First-principles data

At the DFT-PBEsol level, a neutral Na vacancy (site 2 of 2) in Na2LaBiTe4 [P2/m] (32-atom cell) shows a calculated largest E_g near the Fermi energy of 1.281 eV and a calculated E_LUMO − E_HOMO of 0.000 eV.
According to DFT-HSE06, LiBaP [P-6m2] has a calculated largest E_g near the Fermi energy of 1.391 eV and a calculated E_LUMO − E_HOMO of 1.391 eV.
At the DFT-PBEsol level, Sb_Bi in NbBiBa2O6 [#12] (1 in 4) (remark: doubtful: the cell isn't fully relaxed) shows a calculated largest E_g near the Fermi energy of 1.976 eV and a calculated E_LUMO − E_HOMO of 1.976 eV. In experiments on NbBiBa2O6 (double perovskite, R-3), the band gap is 2.8 eV (film, 300 K, UV-vis-NIR absorption).
According to DFT-HSE06, Ag substituting for Ge in ilmenite-type ZnGeO3 [R-3] (1 in 8) (remark: doubtful: the run may have ended in a false, metastable or unconverged electronic or spin state) has a calculated largest E_g near the Fermi energy of 1.821 eV and a calculated E_LUMO − E_HOMO of 0.911 eV.
According to SOGGA11-X, Sn_Bi in Al2BiLaO6 [#146] (1 in 4) (remark: doubtful) has a calculated largest E_g near the Fermi energy of 2.935 eV.
According to DFT-HSE06, HgMnK2Cl6 [#2] (remark: not the ground state) has a calculated largest E_g near the Fermi energy of 2.514 eV, a calculated E_LUMO − E_HOMO of 2.514 eV and a largest local magnetic moment (spin contribution) of 4.584 Bohr magnetons.
At the DFT-HSE06 level, neutral H_i in ordered CdS0.2Te0.8 [#8] (30-atom cell) shows a calculated largest E_g near the Fermi energy of 1.361 eV and a calculated E_LUMO − E_HOMO of 0.000 eV.
At the DFT-PBEsol level, MgNa2H4Se2O10 [#2] shows a calculated largest E_g near the Fermi energy of 3.728 eV and a calculated E_LUMO − E_HOMO of 3.728 eV.
According to DD-r2SCANH, silver carbonate (Ag2CO3) [#174] has a calculated largest E_g near the Fermi energy of 2.874 eV and a calculated E_LUMO − E_HOMO of 2.874 eV. Measurements on Ag2CO3 (monoclinic, P21/m) find a band gap of 2.5 eV.
According to GW (G0W0 from r2SCAN), Hf_Ti (site 2 of 2) in Th2S3-type titanium(III) oxide [#62] (4.17% Hf) (remark: doubtful) has a calculated largest E_g near the Fermi energy of 0.732 eV and a calculated E_LUMO − E_HOMO of 0.732 eV. When undoped Ti2O3 (corundum, R-3c) is measured, the band gap is 0.2 eV (optical conductivity).
At the DFT-HSE06 level, neutral P_Be in BeNaP [#194] (54-atom cell) shows a calculated largest E_g near the Fermi energy of 1.503 eV and a calculated E_LUMO − E_HOMO of 0.000 eV.
According to DFT (LDA), neutral Se_Pb (site 2 of 2) in Sn2Pb2MgSe5 [#44] (30-atom cell) has a calculated largest E_g near the Fermi energy of 0.303 eV and a calculated E_LUMO − E_HOMO of 0.303 eV.